Computed values

Compound & Symmetry & System & expt. & Theory & Remark & Result \\
\hline
BaMgAgGe2 & I-4m2 & (100) surface, 6.8 Å film & - & HSE & - & electronic density of states near the Fermi level (within about 0.2 eV) 0.388 states/eV per atom \\
CdZn3O4 & Pm & V_Cd^0 (site 1 of 2), 32-atom cell & CdZn3O4 (alloy, P63mc): band gap 2.46 eV (film, near-band-edge luminescence) & SOGGA & doubtful: the moment doesn't fit the electron count, so bands are partly filled on this k-mesh & calculated largest energy gap near the Fermi level 0.369 eV; calculated gap between the highest occupied and lowest unoccupied levels 0.000 eV \\
CaMgIn & P4/nmm & (100) surface, 4.4 Å film & - & rev-vdW-DF2 & - & work function φ 3.33 eV \\
Ti3Ru2Cu & P4/mmm & Au_Cu, 1 in 4 & - & r2SCAN+rVV10 & - & substitution energy E_sub -0.53 eV \\
GaAlN2 & P4/nmm & H_i^0, 32-atom cell & - & r2SCAN+D3(BJ)-ATM & - & calculated largest energy gap near the Fermi level 2.291 eV; calculated gap between the highest occupied and lowest unoccupied levels 0.000 eV \\
TiNbMnRu & P4mm & (110)-oriented surface, 19.3 Å film & - & HSE & doubtful: it includes the strain energy of another functional's geometry & E_surf 3.14 J m-2 \\
SrMn2F6 & C2/m & (010)-oriented surface, 6.1 Å film & - & r2SCAN+rVV10 & not the ground state; doubtful: it includes the strain energy of another functional's geometry & E_surf 0.56 J m-2 \\
Zn2SeTe & Cm & (010)-oriented surface, 6.2 Å film & - & SG4 & - & electron affinity χ 3.48 eV \\
PdAsS & P213 & (001)-oriented surface, 5.9 Å film & - & r²SCAN & - & E_surf 0.55 J m-2 \\
Hg4Se3S & Cm & - & - & GGA-PBEsol & - & bulk modulus K 53 GPa \\
Y4AlS6 & C2 & - & - & TASK & - & electronic density of states near the Fermi level (within about 0.4 eV) 0.385 states/eV per atom \\
ZrPt4Au4 & I4/mmm & - & - & GGA-PBEsol & - & V/N 16.3 Å3/atom \\
AgLiCdSiSe2S2 & P1 & - & - & PET-OMAD-S+D3(BJ) (machine-learned potential) & - & bulk modulus K 53 GPa \\
CdZn2S2Te & P3m1 & - & - & HSE & - & calculated largest energy gap near the Fermi level 1.208 eV; calculated gap between the highest occupied and lowest unoccupied levels 1.208 eV \\
YTa3N6 & P21/m & - & - & HSE & - & calculated largest energy gap near the Fermi level 1.341 eV; calculated gap between the highest occupied and lowest unoccupied levels 1.341 eV \\
CrB-type MnB & - & (100)-oriented surface, 4.4 Å film & - & SOGGA & - & net spin moment 1.14 μB per atom \\